According to HSE06, a neutral Te-on-Se antisite defect (Te_Se) in MgHgSeTe (space group Pmm2) (32-atom cell) has a calculated max. energy gap near E_F of 1.250 eV and a calculated energy of the lowest unoccupied state relative to the highest occupied state of 1.250 eV.

According to HSE12s, MgLa2Y intermetallic (space group P4mm) has an average DOS within approximately ±0.4 eV of the Fermi level of 1.153 states/eV per atom.

According to PBEsol, BaRuZnP (space group P4/nmm) has an E_form of -0.6 eV atom⁻¹.

According to SCAN+rVV10, a neutral S vacancy (V_S) (site 1 of 4) in Sn3PtS4Se4 (space group Pm) (24-atom cell, from the pure elements) (remark: doubtful: it includes the strain energy of another functional's geometry) has an E_f of 1.6 eV.

According to HSE06, a neutral Sc-on-Cu antisite defect (Sc_Cu) in Ba3Sc2Cu2O5S2 (space group I4/mmm) (28-atom cell) (remark: doubtful: the moment doesn't fit the electron count, so bands are partly filled on this k-mesh) has a calculated max. energy gap near E_F of 2.221 eV, a calculated energy of the lowest unoccupied state relative to the highest occupied state of 0.000 eV, a M_tot per cell of 1 μ_B and a maximum atom-resolved spin moment of 0.519 μ_B. Experiment gives undoped Ba3Sc2Cu2O5S2 (I4/mmm) a band gap of 3.27 eV (powder, diffuse reflectance).

At the SevenNet-l3i5+D3(BJ) (machine-learned potential) level, Sc2HfO5 (space group Cmcm) shows a bulk modulus K of 165 GPa.

At the HSE06 level, a (11-20)-oriented InGa3P3As surface (space group R3m) (9.9 Å film) shows an E_surf of 0.6 J/m^2.

According to r2SCAN, a (11-20)-oriented GeSi6C surface (space group R3m) (9.2 Å film) has a workfunction of 5.1 eV.

According to r2SCAN, RuNi3SiGe (space group Pm) has an average DOS within approximately ±0.4 eV of the Fermi level of 0.606 states/eV per atom and a ΔE_mix vs. Pmc21 RuNi3Ge2 and Pmc21 RuNi3Si2 of 3.238 meV atom⁻¹.

According to LDA, Mo substituting for vanadium (Mo_V) in BaV2P2 (barium vanadium phosphide) (space group I4/mmm) (1 in 10) (remark: doubtful: it includes the strain energy of another functional's geometry) has a substitution energy of 0.3 eV.

At the OFR2 level, MnS2 (manganese sulfide) (space group R-3m) shows a maximum atom-resolved spin moment of 2.986 μ_B. Experiment gives MnS2 (pyrite, Pa-3) an ordered moment of 5 μB (for Mn).

At the r2SCAN level, a neutral Ga-on-In antisite in Ba5InGa2 (space group I4/mcm) (32-atom cell) shows a mean outward relaxation of the nearest neighbours around the defect of -0.115 Å and a maximum host-atom displacement of 0.387 Å.

According to HSE12, a neutral Pt-on-Ag antisite in Pt3Ag (space group C2/m) (36-atom cell) has an average DOS within approximately ±0.4 eV of the Fermi level of 0.662 states/eV per atom.

At the r2SCAN+D3(BJ) level, VSn2PtS8 (space group Cm) shows an average interlayer distance d of 5.808 Å.

According to PBEsol, Au4SnSiSb2 (space group Imma) has a ρ of 11.56 g/cm³, an average nearest-neighbor distance ⟨d_NN⟩ of 2.674 Å, a unit-cell parameter a of 8.111 Å, a lattice parameter b of 11.06 Å, a c lattice constant of 7.543 Å and a mean interatomic distance between silicon and its 6 nearest neighbouring atoms of 2.584 Å.

According to r2SCAN, the (100) facet of YPt2In intermetallic (space group P2_1/m) (10.5 Å film) (remark: doubtful) has an average DOS within approximately ±0.2 eV of the Fermi level of 0.465 states/eV per atom.

At the r2SCAN+rVV10 level, In substituting for Pb (In_Pb) in MgPbF6 (magnesium lead fluoride) (space group R-3) (1 in 4) shows a M_tot per cell of 1 μ_B and a maximum atom-resolved spin moment of 0.136 μ_B.

At the PBEsol level, Si substituting for Nb (Si_Nb) in L12 NbRu3 (space group Pm-3m) (12.5% Si) shows an average DOS within approximately ±0.4 eV of the Fermi level of 1.079 states/eV per atom.

According to PBEsol, the (100) facet of Rb4KF5 (rubidium potassium fluoride) (space group I4/mmm) (3.9 Å film) has a calculated direct band gap of 4.775 eV.

According to r2SCAN, the (001) surface of Np2Se5 (space group P42/nmc) (15.5 Å film) (remark: doubtful: the k-mesh, or the interpolation on it, may be too coarse) has a maximum atom-resolved spin moment of 3.613 μ_B.

At the DD-r2SCANH level, titanite-type CaGe2O5 (space group C2/c) shows a calculated max. energy gap near E_F of 6.130 eV and a calculated energy of the lowest unoccupied state relative to the highest occupied state of 6.130 eV.

According to HSE06, Rh substituting for Nb (Rh_Nb) in KNbO3 (potassium niobium oxide) (space group Pm) (1 in 6) (remark: doubtful) has a calculated max. energy gap near E_F of 1.572 eV.

At the HISS level, a (001)-oriented perovskite ScCrO3 surface (7.5 Å film) (remark: not the ground state; doubtful: it includes the strain energy of another functional's geometry) shows an E_surf of 2.0 J/m^2.

At the r2SCAN level, a neutral Ga vacancy (V_Ga) (next to 2 Fe and 9 Ga) in MnFeGa12 intermetallic (space group Amm2) (28-atom cell) shows an average DOS within approximately ±0.4 eV of the Fermi level of 0.339 states/eV per atom.

At the r2SCAN+SOC level, Sr substituting for Ba (Sr_Ba) in Ba3Nb4O12 (barium niobium oxide) (space group Im-3m) (1 in 6) (remark: doubtful) shows an average DOS within approximately ±0.4 eV of the Fermi level of 0.178 states/eV per atom.

At the MS1 level, a neutral La vacancy (V_La) (site 1 of 2) in LaPtAs (lanthanum platinum arsenide) (space group P6_3/mmc) (36-atom cell) shows an average DOS within approximately ±0.4 eV of the Fermi level of 0.355 states/eV per atom.

According to PBEsol, Ti2WNi intermetallic (space group Cmmm) has an average DOS within approximately ±0.4 eV of the Fermi level of 0.935 states/eV per atom, a G_Hill of 62.63 GPa, a modulus of elasticity (Hill average) of 168.8 GPa, a Hill-averaged Poisson ratio of 0.347, a longitudinal sound speed in the polycrystalline material of 5.239 km/s and a v_t (polycrystal) of 2.533 km/s.

According to MACE-MPA-0 (machine-learned potential), the (001) surface of Al2VO5 (space group Cmcm) (14.3 Å film) has an E_surf of 1.0 J/m^2.

According to r2SCAN, rock-salt SrSe (space group Fm-3m) has a calculated E_gap of 2.7 eV. Measurements on it find a band gap of 3.81 eV (NaCl structure, 2 K, indirect, X-Gamma).

At the r2SCAN+rVV10 level, WCoRh7 (space group Fmm2) shows a net spin moment of 0.2 μB/atom.

According to r2SCAN, WRu3CoSi5 (space group P4mm) has a unit-cell parameter a of 2.911 Å, a c lattice constant of 14.51 Å, a ρ of 9.265 g/cm³, an average nearest-neighbor distance ⟨d_NN⟩ of 2.501 Å and a shortest interatomic distance of 2.420 Å.

At the r2SCAN level, Si substituting for C in Ti4Sn2CP (space group P-3m1) (1 in 4) shows a unit-cell parameter a of 3.346 Å, a c lattice constant of 13.99 Å, an average nearest-neighbor distance at the 6-coordinate dopant site of 2.406 Å and a ΔV_atom/V_atom of 3.488 %.